* Sr3CuAu in C2/m: r²SCAN absolute value of eQV_zz/h at the gold nucleus 175 MHz, Au NQR frequency ν$_{NQR}$ (highest line) 89.2 MHz
* CrMn$_2$CoN in P4/mmm: r2SCAN+SOC orbital moment of Cr for c-axis magnetisation -0.015 μB, orbital moment of Mn for c-axis magnetisation 0.006 μB, orbital moment of Co for c-axis magnetisation 0.081 μB, orbital moment of N for c-axis magnetisation -0.004 μB, Mn orbital moment for magnetization along the a axis 0.009 μB
* YAuSi in P63/mmc: r²SCAN EFG V$_{zz}$ (Au) 35.1 ×10²¹ V/m², EFG asymmetry parameter η at the Au site 0.00, absolute value of eQV_zz/h at the gold nucleus 465 MHz, Au NQR frequency ν$_{NQR}$ (highest line) 232 MHz
* NbVMn in Imma: r²SCAN average spin moment m$_s$ per V site including the moments it induces 0.61 μB, average spin moment m$_s$ per Mn site including the moments it induces 1.15 μB
* Cr$_3$Rh$_4$Ge in I4/mmm: r2SCAN+SOC orbital moment of Ge for c-axis magnetisation -0.002 μB, Ge orbital moment for magnetization along the a axis 0.000 μB
* TiTaNi14 in P4/mmm: r2SCAN+SOC orbital moment of Ta for c-axis magnetisation 0.000 μB, Ta orbital moment for magnetization along the a axis -0.002 μB
* Sr$_2$Ag$_3$Au in Cm: r²SCAN EFG V$_{zz}$ (Au) 16.2 ×10²¹ V/m², EFG asymmetry parameter η at the Au site 0.28, absolute value of eQV_zz/h at the gold nucleus 214 MHz, Au NQR frequency ν$_{NQR}$ (highest line) 109 MHz
* Ba2SrO3 in Immm, K on Ba's site, in the growth that favours it most: r2SCAN with HSE06 band edges formation energy with the Fermi level at midgap -0.65 eV
* Au$_2$GaBr$_6$ in C2/c, Au-197 Mossbauer data: r2SCAN+rVV10 gold quadrupole splitting Δ -2.03 mm/s, EFG V$_{zz}$ (Au) -18.9 ×10²¹ V/m², EFG asymmetry parameter η at the Au site 0.25
* Zr3FeZn2 in P4/mmm: r2SCAN+SOC Fe orbital moment for magnetization along the a axis 0.032 μB
* BiAuTe2 in R-3m: r2SCAN+rVV10 EFG V$_{zz}$ (Au) -39.1 ×10²¹ V/m², EFG asymmetry parameter η at the Au site 0.00
* FeH2P2O7 in C2/c, at 300 K: r2SCAN+U 50% thermal conductivity accumulation frequency 68 cm⁻¹, 90% thermal conductivity accumulation frequency 174 cm⁻¹
* chromium(III) sulfate in R$\bar{3}$, at 600 kelvin: r2SCAN+U 4ph percentage of the scattering rate of heat-carrying modes 18, percentage of κ$_{lat}$ carried by phonon coherences 40
* BaMgSnSb2 in #36, p-type carriers: HSE06+SOC S (300 K, doping 1e+18 cm⁻³) -3 uV/K, S (300 K, doping 1e+19 cm⁻³) -3 uV/K, S (300 K, doping 1e+20 cm⁻³) -1 uV/K, S (300 K, doping 1e+21 cm⁻³) 6 uV/K
* cubic Pd$_{16}$S$_7$(110) covered by hexagonal NiAs(10$\bar{1}$0): r2SCAN+rVV10 (remark: the work of separation and contact potential missed their lab checks) contact potential difference Φ(NiAs) − Φ(Pd$_{16}$S$_7$) 0.02 eV
* BiAsS$_3$ in Pnma: HSE06+SOC σ$_{aa}$/τ at zero doping and T = 600 K 3.1e-05 ×10¹⁸ per Ω m s, ratio of b-axis electrical conductivity to relaxation time at 600 K without doping 9.3e-05 ×10¹⁸ per Ω m s, undoped electrical conductivity over relaxation time along the c axis at 600 K 1.7e-05 ×10¹⁸ per Ω m s
* BaNbSbO6 in P-31c: r²SCAN polaron mass for holes 5.5 m₀
* Ba5In4Te4S7 in Imm2: HSE06+SOC undoped a-axis Seebeck coefficient at 900 K -964 uV/K, intrinsic S$_{bb}$(900 K) -1154 uV/K, Seebeck coefficient S$_c$ of the undoped material at 900 K 156 uV/K
* HgCdO$_2$ in R$\bar{3}$m, $\mathrm{Cd_{i}}$ center, chemical potentials set by the host's decomposition products: r2SCAN with HSE06 band edges (remark: further charges may be stable) energy of formation for net charge +2 with the electron chemical potential at the VBM 0.60 eV
* yttrium diselenide in P2$_1$/c, electron carriers: r2SCAN+SOC (remark: The undoped crystal's own electrons and holes change the coefficient by 10 μV/K or more up to 10¹⁸ per cm³ at 300 K, up to 10¹⁹ at 600 K and up to 10²⁰ at 900 K, and the second set's often at heavier doping and lower temperature too. Those values, of which some even have their sign reversed, hang on the gap, and on giving electrons and holes the same relaxation time. r2SCAN usually makes a gap too narrow. HSE06 gives these bands a gap of 0.54 eV) S (600 K, doping 1e+20 cm⁻³) -107 uV/K
* Co2RuIr2 in P-3m1: r2SCAN+SOC orbital moment of Ir for c-axis magnetisation 0.002 μB, Ir orbital moment for magnetization along the a axis 0.005 μB
* Ag$_2$In$_2$GeSe$_6$ in Cc, mobile holes (h⁺): r2SCAN+SOC (remark: The undoped crystal's own electrons and holes change the coefficient by 10 μV/K or more up to 10¹⁹ per cm³ at 900 K, and the second set's often at heavier doping and lower temperature too. Those values, of which some even have their sign reversed, hang on the gap, and on giving electrons and holes the same relaxation time. r2SCAN usually makes a gap too narrow. HSE06 gives these bands a gap of 1.34 eV) S (900 K, doping 1e+18 cm⁻³) -43 uV/K
* Zr$_2$GaC in P6$_3$/mmc: r²SCAN lowest bulk plasmon energy 14.23 eV, hyperbolic bandwidth 0.00 eV
* WMnPd$_6$ in P4/mmm: r2SCAN+SOC orbital moment of Mn for c-axis magnetisation 0.015 μB, Mn orbital moment for magnetization along the a axis 0.015 μB
* Zr$_5$Ir in C2/m: r²SCAN EFG V$_{zz}$ (Ir) -13.2 ×10²¹ V/m², EFG asymmetry parameter η at the Ir site 0.43, absolute value of eQV_zz/h at the iridium nucleus 259 MHz, Ir NQR frequency ν$_{NQR}$ (highest line) 134 MHz
* DyNiSb in F$\bar{4}$3m, geometry: r2SCAN: G0W0 and the Wannier-Mott model, for the lowest exciton, which may be dark or indirect (remark: estimated for the indirect exciton, with the direct one at 1.45 eV, and with the binding by the Wannier–Mott model; 4f levels left out) calculated opt. band gap 0.56 eV; vs measured: band gap 0.13 eV (quoted experiment)
* BiAlBr$_6$ in P$\bar{1}$, mobile holes (h⁺): r2SCAN+SOC maximum power factor per unit relaxation time (PF/τ) at 900 K 6.1 ×10¹⁰ W/(m K² s)
* NaBC$_6$H$_3$F$_5$ in P2$_1$, electron carriers: r2SCAN+SOC S (300 K, doping 1e+21 cm⁻³) -9 uV/K
* Sc$_2$NbMn$_5$B$_2$ in P4/mbm: r2SCAN+SOC magnetocrystalline anisotropy coefficient -0.64 MJ/m³, magnetic anisotropy energy (MAE) -0.11 meV per magnetic atom
* FeSn$_2$(CN)$_6$ in P$\bar{3}$, mobile holes (h⁺): HSE06+SOC maximum power factor per unit relaxation time (PF/τ) at 300 K 20 ×10¹⁰ W/(m K² s), maximum power factor per unit relaxation time (PF/τ) at 600 K 36 ×10¹⁰ W/(m K² s), maximum power factor per unit relaxation time (PF/τ) at 900 K 41 ×10¹⁰ W/(m K² s)
* tetragonal zircon bismuth vanadate in I4$_1$/amd, $\mathrm{Bi_{V}}$ center, at the allowed chemical potentials that minimize its formation energy: r2SCAN with HSE06 band edges energy of formation for net charge +1 with the electron chemical potential at the VBM 2.21 eV, energy of formation for net charge 0 with the electron chemical potential at the VBM 2.76 eV, energy of formation for net charge -1 with the electron chemical potential at the VBM 4.68 eV, energy of formation for net charge -2 with the electron chemical potential at the VBM 6.43 eV
* BeAs$_2$ in P2$_1$/c: HSE06+SOC intrinsic carrier density at 600 K 1.4e+14 cm⁻³